Computed values

[r2SCAN+rVV10] SrZnSnSe4 [I222]: volume = 27.6 Å³/atom
[r²SCAN] trigonal Sb₅Te₄ [P-3m1, trigonal]: volume = 32.8 Å³/atom
[r²SCAN] tetragonal CsIr₂P₂ [I4/mmm, tetragonal]: volume = 22.5 Å³/atom
[r²SCAN] cubic perovskite CsCdBr₃: volume = 34.0 Å³/atom; vs measured: volume = 30.28 Å³/atom (diffraction)